Compound	Space group	System	Method	Remark	Result	measured
Ga2CS	No. 160	(11-20) face, film thickness 7.0 Å	PW91	-	electron affinity 4.27 eV	-
InAl3As4 (indium aluminum arsenide)	No. 215	lead at the aluminum position (PbAl), on 1 of 12 sublattice sites	r²SCAN	doubtful: it includes the strain energy of another functional's geometry	substitution energy 2.12 eV	-
PbSnI6 (lead tin iodide)	No. 146	two-dimensional structure, layer count 1	r²SCAN+D3(BJ)	-	ionization potential 6.45 eV	-
wurtzite aluminum nitride	-	(11-20) face, film thickness 7.8 Å	GGA-PBEsol	-	electron affinity 3.07 eV	AlN (wurtzite, P63mc): electron affinity 1.9 eV (298 K)
scandium aluminate (ScAlO3)	No. 12	(001) face, film thickness 6.4 Å	MACE-MPA-0+D3(BJ) (machine-learned potential)	-	surface energy 1.29 J/m2	-
Ga4P2AsSb	No. 160	(11-20) face, film thickness 4.1 Å	PET-OMat-S (machine-learned potential)	-	surface energy 0.42 J/m2	-
Si4Ge3C	No. 215	neutral carbon on the silicon site (CSi), relative to the pure elements, supercell of 32 atoms	MACE-MPA-0 (machine-learned potential)	-	formation energy 1.96 eV	-
Cu3Sn intermetallic	No. 194	(0001) face, film thickness 10.8 Å	WC	doubtful: it includes the strain energy of another functional's geometry	surface energy 1.41 J/m2	-
Sn3S2TeSe3	-	two-dimensional structure	GGA-PBEsol	doubtful	electron effective mass 0.30 m_e	-
Mg3HgS3Se	No. 156	(11-20) face, film thickness 8.3 Å	GGA-PBE	-	electron affinity 4.05 eV	-
TiNbAlC	P-3m1	neutral Ti vacancy, 32-atom cell, from the pure elements	GGA-PBEsol	doubtful: it includes the strain energy of another functional's geometry	formation energy 6.00 eV	-
Ti2IrPtSi4 (titanium iridium platinum silicide)	No. 6	scandium at the titanium position (ScTi) (site 2 of 2), Sc doping level: 25%	GGA-PBE	-	lattice constant a 4.683 Å; lattice constant b 3.886 Å; lattice constant c 6.584 Å; mean distance from the doped site to its 7 nearest neighbours 2.701 Å; change in volume per atom 2.318 %	-
Ge2SiC	No. 160	(11-20) face, film thickness 8.8 Å	LDA	-	work function 4.78 eV	-
Ti4HfC2N3	No. 8	neutral missing nitrogen atom (VN) (site 1 of 3), relative to the pure elements, supercell of 30 atoms	GGA-PBE	-	formation energy 2.59 eV	-
Na2CdSi (sodium cadmium silicide)	No. 216	-	LDA	doubtful	density of states within about 0.2 eV of the Fermi level 0.082 states/eV per atom	-
NbPS	Immm	-	r²SCAN	-	density of states within about 0.4 eV of the Fermi level 0.444 states/eV per atom	-
MoW2TeO12	No. 1	-	GGA-PBEsol	doubtful	hole mass (harmonic mean over directions) 1.693 m_e	-
AlIn3CdMgO8	No. 160	-	GGA-PBEsol	-	volume 12.5 Å³/atom	-
antimony (Sb)	-	(10-11)-oriented film, roughly 11 Å in thickness, outermost Sb sites occupied by Bi	GGA-PBEsol	doubtful: a label or description may not fit the structure that was computed	density of states within about 0.2 eV of the Fermi level 0.120 states/eV per atom	-
Pd2Ni3 intermetallic	No. 12	(001) face, film thickness 10.9 Å	GGA-PBEsol	-	magnetic moment 0.58 μB/atom	-
Mg6GaSb (magnesium gallium antimonide)	No. 25	silicon at the antimony position (SiSb), on 1 of 4 sublattice sites	r²SCAN	-	lattice constant a 5.010 Å; lattice constant b 6.112 Å; lattice constant c 5.528 Å; mean distance from the doped site to its 12 nearest neighbours 3.052 Å; change in volume per atom -1.946 %	-
BiSbV2O8	No. 89	-	GGA-PBEsol	doubtful: the cell and its end members may not have kept one structure	energy of mixing from BiVO4 and SbVO4 in the P4/nbm structure 3.749 meV/atom	-
PtNiSi2 (platinum nickel silicide)	No. 31	neutral silicon on the platinum site (SiPt), 32-atom host supercell	GGA-PBE	-	mean outward shift of the defect site's first shell of neighbours -0.006 Å; largest shift of a host atom 0.189 Å	-
Ga3Al2As5	Cm	(010) surface, 8.1 Å film	HSE06@PBE	-	calculated smallest direct gap 1.979 eV	Al0.40Ga0.60As (alloy, F-43m): band gap 1.92 eV (film, 296 K, band-edge photoluminescence peak energy, composition by AES)
Hf3CN2	No. 139	-	PET-OMAD-S (machine-learned potential)	-	bulk modulus 252 GPa	-
ZnTlGaO4 (zinc thallium gallium oxide)	No. 160	neutral missing thallium atom (VTl), relative to the pure elements, supercell of 28 atoms	GGA-PBEsol	-	formation energy 6.22 eV	-
Na3Cl2Br	No. 187	(11-20) face, film thickness 4.0 Å	HSE	-	calculated band gap 5.96 eV	-
IrCo	-	(001) film, about 9 Å thick ({311} on the underlying cubic axes), with Al for the outermost Ir	GGA-PBEsol	-	mean distance to the nearest neighbour 2.438 Å; height between the outermost atoms 6.999 Å; distance from a replaced site to the nearest atom of the rest of the film 2.417 Å	-
lanthanum molybdenum sulfide (LaMo6S8)	No. 148	neutral lanthanum self-interstitial (La_i), relative to the pure elements, supercell of 30 atoms	GGA-PBE	-	formation energy 0.07 eV	-
Ta3NbW2C6 (tantalum niobium tungsten carbide)	No. 189	-	LDA	-	volume 10.8 Å³/atom	-
BaLa2ZrO6 (barium lanthanum zirconium oxide)	No. 14	-	MACE-MPA-0 (machine-learned potential)	-	volume 17.5 Å³/atom	-
Co2AlFe	P4/mmm	-	PW91	-	density of states within about 0.4 eV of the Fermi level 0.506 states/eV per atom; spin polarisation near the Fermi level -0.90 %; largest spin moment on one atom 2.748 μB	CoFe0.5Al0.5 (Pm-3m): ordered moment 2.68 μB (film, 10 nm, for Fe, 300 K, XMCD sum rules)